With PBEsol, we obtain for tetragonal CaWO₄ an atomic volume of 12.8 Å^3/atom. Measurements on it find a volume of 13.03 Å³/atom (diffraction).

With AM05, we obtain for hexagonal Pd2Ge (space group P-62m) an atomic volume of 14.6 Å^3/atom.

Calculations on CrB-type NiB with r2SCAN+D4 yield an atomic volume of 7.8 Å^3/atom. Experimentally, it has a volume of 8.02 Å³/atom (diffraction).

Calculations on EuMg₂Sb₂ (space group P3̄m1, trigonal) with r2SCAN0 yield an atomic volume of 29.7 Å^3/atom. In the lab, it shows a volume of 29.49 Å³/atom (diffraction).

With vdW-DF2, we obtain for LuIr₂ (space group Fd3̄m, cubic) an atomic volume of 19.1 Å^3/atom. When LuIr2 (Fd-3m) is measured, the volume is 17.30 Å³/atom (diffraction).

With vdW-DF3-opt2, we obtain for C14 HfMn2 (space group P63/mmc) an atomic volume of 13.7 Å^3/atom. In the lab, it shows a volume of 14.79 Å³/atom (diffraction).

With revPBE+D3, we obtain for rocksalt YbSe (space group Fm3̄m, cubic) an atomic volume of 23.5 Å^3/atom. In the lab, YbSe (Fm-3m) shows a volume of 22.67 Å³/atom (diffraction).

With r2SCAN+D3, we obtain for hcp Re (space group P63/mmc) an atomic volume of 14.6 Å^3/atom. As measured, it has a volume of 14.71 Å³/atom (diffraction).